Simulation summary

## zinc-blende BeSe (F-43m), at 20 GPa
DFT (r2SCAN) results
mean electronic relative permittivity: 5.858
long-wavelength refractive index (mean over directions): 2.420
birefringence (extraordinary less ordinary index): 0.000
measured: BeSe (F-43m) at ambient pressure: electronic permittivity 6.1

## Sn2PbSi (C2)
hybrid DFT (HSE06) results
elastic Debye temperature: 224.1 K

## AgCdScSe3 (Cm)
DFT (r2SCAN) results
theoretical band gap: 1.69 eV

## TaV3Ge2C2 (P3m1)
MACE-MPA-0 (machine-learned potential) results
remark: without LO-TO splitting
highest zone-center phonon: 562 cm-1

## Y3SeP2 (Immm)
DFT (r2SCAN) results
formation energy: -2.03 eV/atom

## SrLuAgSe3 (Cmcm)
DFT-PBEsol results
remark: without LO-TO splitting
highest zone-center phonon: 188 cm-1

## ReMo3S4Se2Te2 (P3m1)
HSE06+D3(BJ) results
theoretical band gap: 0.00 eV

## MgZn2CdTeSSe2 (Pm)
MS2 results
theoretical band gap: 1.15 eV

## Li3CuCl4 (R3m)
DFT-PBEsol results
formation energy: -1.50 eV/atom

## CaGe4O9 (C2), -1% biaxial strain in the (010) plane
PBE0-1/3 results
theoretical smallest direct gap: 6.843 eV

## Mg2C3 (C2/m), +3.6% uniaxial strain along [001]
DFT (LDA) results
theoretical band gap: 1.23 eV

## K2BeGeTe4 (I-4), +1% biaxial strain in the (001) plane
DFT (r2SCAN) results
energy relative to the unstrained cell: 0.972 meV/atom
mean in-plane stress, positive in tension: 0.457 GPa